DFT results

When the (100) facet of Cd1 Mg2 S2 Se1 in Cmc2₁, #36 (slab thickness = 6.2 Å) is calculated with DFT (r2SCAN), the electron affinity is 3.09 eV.

When a (100)-cut slab of F6 K2 Na1 Sc1 (t ≈ 12 Å, outermost F atoms replaced with Cl) is calculated with hybrid DFT (HSE06), the ionisation energy is 8.42 eV.

When Bi2 O6 W1 in Aea2, #41 is calculated with hybrid DFT (HSE06), the length of lattice vector a is 5.491 Å, the lattice parameter b is 16.68 Å and the c-axis lattice parameter is 5.544 Å. As measured, Bi2 O6 W1 (Aea2) has a = 5.461 Å (nanostructure, powder XRD, on the paper's own axes).

We ran DFT (LDA) on the neutral point defect In_Ga in As1 Ga1 In2 Sb2 in P4̄m2, #115 (24-atom host supercell) and found that its calculated gap between the highest occupied and lowest unoccupied levels is 0.000 eV.

We ran hybrid DFT (HSE06) on the (010) facet of Nb1 O8 Ti2 V1 in Imm2, #44 (slab thickness = 9.8 Å) (remark: doubtful) and found that its calculated bandgap energy is 0.78 eV.

When Ag1 Cs1 F3 in I4/mcm, #140 is calculated with LDA (VWN), the density of electronic states g(E) within roughly 0.4 eV on either side of the Fermi level is 0.253 states/eV per atom.

When the (11-20) surface of C40 VSi2 in P6422 (5.3 Å film) is calculated with DFT (r2SCAN), the workfunction is 4.37 eV. In experiments on VSi2 (P6222), the work function is 3.2 eV (298 K).

When the (010) facet of As4 Sc5 Se1 in Immm, #71 (slab thickness = 5.4 Å) is calculated with DFT (r2SCAN), the workfunction is 3.61 eV.

We ran DFT (PBEsol) on the (100) facet of Al2 In3 P5 in C2/m, #12 (slab thickness = 16.2 Å) and found that its surface energy γ is 0.91 J/m^2.

When Mn3 Nb2 Si1 in P6₃/mmc, #194 is calculated with PET-OMat-S (machine-learned potential), the bulk elastic modulus is 176 GPa.

We ran hybrid DFT (HSE06) on LiBaBO3 in P21/c and found that its length of lattice vector a is 6.516 Å, its lattice parameter b is 7.104 Å and its c-axis lattice parameter is 7.471 Å. Experiment gives it a = 6.372, b = 7.022 Å (diffraction, on the paper's own axes).

When the (100) facet of As4 Mg2 Si1 Sn1 in I4̄, #82 (slab thickness = 6.0 Å) is calculated with DFT (PBEsol), the surface energy γ is 0.59 J/m^2.